Computed values

Formula; Space group; System; Theory; Result; experimental value
Ti₂Pd₃Ag; P4/mmm, No. 123; -; DFT-PBEsol; "length of lattice vector a 2.830 Å; lattice parameter c 11.39 Å"; -
KMnF₄; P2₁/c, No. 14; -; DFT-r2SCAN; "length of lattice vector a 5.744 Å; lattice constant b 7.670 Å; lattice parameter c 7.722 Å"; a = 5.789 Å (291 K, neutron powder diffraction, on the paper's own axes)
Hf₃Pd₄; R-3, No. 148; Mo replacing Hf (Mo(Hf)), 1 out of 12; DFT-PBEsol; "length of lattice vector a 12.43 Å; lattice parameter c 5.494 Å; average distance from the dopant site to its 10 nearest neighbors 2.827 Å; atomic volume change ΔΩ/Ω0 -1.223 %"; -
HfNi₂B₂; I4/mmm, No. 139; Ti replacing Hf (Ti(Hf)), 1 out of 5; DFT-r2SCAN; "length of lattice vector a 3.388 Å; lattice parameter c 8.676 Å; average distance from the dopant site to its 16 nearest neighbors 2.633 Å; atomic volume change ΔΩ/Ω0 -1.385 %"; -